formula; symmetry; case; measured; functional; remark; result
TiZrO4; Cmmm, No. 65; on the lattice of HfZrO4; -; GGA-PBE; doubtful; conduction-band effective mass 1.11 m₀
Ba2SnTiO6; Pmm2; -; -; MACE-MPA-0 (machine-learned potential); -; formation energy -2.8 eV per atom
W2CO; Cc, No. 9; -; -; GGA-PBE; -; formation energy -0.3 eV per atom
cubic boron monoarsenide; F-43m, No. 216; -; smallest direct gap = 4.12 eV (zinc blende, 300 K, spectroscopic ellipsometry); r2SCAN+D3(BJ); -; calculated min. direct gap 3.464 eV
Ge2As2Te5; P-3m1, No. 164; -; -; HSE06@PBE; -; calculated E_g 0.5 eV
Mn3TeO6 (trimanganese tellurate); R-3, No. 148; -; -; GGA-PBEsol; not the ground state; magnetic moment per atom 1.5 μ_B/atom
MnNiAs2; P-3m1, No. 164; -2.4% biaxial strain in the (0001) plane; -; optB88-vdW; not the ground state; magnetic moment per atom 0.5 μ_B/atom
Zr5CrN6; Pmmm; on the lattice of Zr5TiN6; -; r²SCAN; -; magnetic moment per atom 0.2 μ_B/atom